Simulation summary

r²SCAN+rVV10 gives BaY5P4 (P-3m1) an average volume per atom of 27.6 Å3/atom. r²SCAN predicts that Cu3As (P63cm) has a mass density of 8.27 g/cc, an E_hull (compound itself excluded from the hull) of 70 meV atom⁻¹, a cohesive energy (E_coh) of 3.57 eV/atom and a N(E_F) of 0.19 per eV per atom. Measurements on Cu3As (cubic, I-43d) find a density of 8 g/cm³. r²SCAN gives MgZr2N3 (P-3m1) an average volume per atom of 11.7 Å3/atom. r²SCAN predicts that zinc-blende CdSe (F-43m) has an average volume per atom of 28.9 Å3/atom. In the lab, CdSe (P63mc) shows a volume of 28.05 Å³/atom (diffraction).